* hcp In: HISS DOS near E_F (about ±0.2 eV) 0.407 states/eV per atom, mean magnitude of the group velocity on the Fermi surface 16.10 10⁵ m/s
* Zr2WIn (P4/mmm): GGA-PBEsol DOS near E_F (about ±0.2 eV) 0.588 states/eV per atom, mean magnitude of the group velocity on the Fermi surface 4.132 10⁵ m/s, arithmetic mean of the Voigt and Reuss shear moduli 53.28 GPa, E_VRH 140.9 GPa, elastic tensor component C11 214.0 GPa, elastic tensor component C12 106.4 GPa
* NaBaScWO6 (F-43m): HSE ΔE_f -2.80 eV atom⁻¹
* GaAl3P3Sb (Cm): GGA-PBEsol lowest optical-branch frequency at the BZ center (negative for an imaginary mode) 56.46 cm^-1
* Mo2TaNbC4 (Pmmm): BEEF-vdW DOS near E_F (about ±0.2 eV) 0.499 states/eV per atom
* Zr4AuAlN2 (P-6m2): MACE-MPA-0 (machine-learned potential) (remark: without LO-TO splitting) highest optical phonon frequency at Γ 431 cm^-1
* Ba2Al4Si3As (P-4m2): PBEsol+D3 DOS near E_F (about ±0.2 eV) 0.328 states/eV per atom
* In3Sn2GeSb3 (R3): HSE ΔE_f 0.04 eV atom⁻¹
* Ga4Te3Se (Pm), [100]–[010] shear strain: +4.5%: rVV10 (remark: without LO-TO splitting) highest optical phonon frequency at Γ 267 cm^-1
* HfZrVN3 (P63mc): GGA-PBEsol (remark: without LO-TO splitting) highest optical phonon frequency at Γ 676 cm^-1
* Ca2Pt3Si (R-3m): r²SCAN lowest optical-branch frequency at the BZ center (negative for an imaginary mode) 76.59 cm^-1
* BaPtAs2O8 (C2/m): DFT-LDA theoretical minimum direct band gap 1.628 eV
* Zr4C2SbTe (P-6m2): PET-OMat-S (machine-learned potential) arithmetic mean of the Voigt and Reuss shear moduli 75.23 GPa, E_VRH 189.7 GPa, elastic tensor component C11 211.8 GPa, elastic tensor component C12 76.61 GPa, elastic tensor component C13 99.48 GPa, elastic tensor component C33 219.0 GPa
* LiLuS2 (R-3m): r2SCAN+D4 relative permittivity ε_r (electronic contribution, averaged over directions) 5.463, static refractive index n(0) averaged over directions 2.337, double refraction (n_e − n_o) -0.221
* Sc3InN4 (I4/mmm), at a pressure of 1.5 GPa: GGA-PBEsol volume 11.5 Å³ per atom
* RbLiHgSe2 (I-4m2): GGA-PBEsol ΔE_f -0.89 eV atom⁻¹
* Ag2HgSnSTe3 (Cm): GGA-PBEsol arithmetic mean of the Voigt and Reuss shear moduli 13.44 GPa, E_VRH 36.71 GPa, polycrystalline Poisson's ratio ν (Hill average) 0.366, polycrystalline longitudinal sound velocity 3.125 km/s, transverse wave speed c_T in a polycrystalline solid 1.438 km/s, Debye temperature from elastic wave velocities 154.7 K
* AgAuS (P21/m), biaxial ε_∥ = -2%, (100) plane: r2SCAN+rVV10 ΔE vs. the undeformed cell 4.284 meV per atom, mean in-plane normal stress in the tension-positive convention -1.581 GPa
* HfO2 (P42/nmc), at 5 GPa: r²SCAN elastic tensor component C33 373.3 GPa, elastic tensor component C44 38.60 GPa, polycrystalline Poisson's ratio ν (Hill average) 0.329, polycrystalline longitudinal sound velocity 5.660 km/s, transverse wave speed c_T in a polycrystalline solid 2.858 km/s, Debye temperature from elastic wave velocities 433.2 K; vs experimental value: HfO2 (P21/c) at ambient pressure: Debye temperature 484 K (polycrystal, from elastic constants, from sonic-resonance elastic moduli); HfO2 (phase not stated) at ambient pressure: Poisson's ratio 0.25 (bulk value)
* Y2CuZn (P4/mmm): HSE ΔE_f -0.32 eV atom⁻¹
* HfTa3Nb4 (P4/mmm): GGA-PBEsol volume 18.0 Å³ per atom
* ZnNbF6 (P312): DFT-LDA ΔE_f -2.98 eV atom⁻¹
* Fr2CsAuF6 (Fm-3m): r²SCAN DOS near E_F (about ±0.2 eV) 0.970 states/eV per atom
* MgCu2SnSSe3 (Cm): DFT-LDA theoretical E_gap 0.00 eV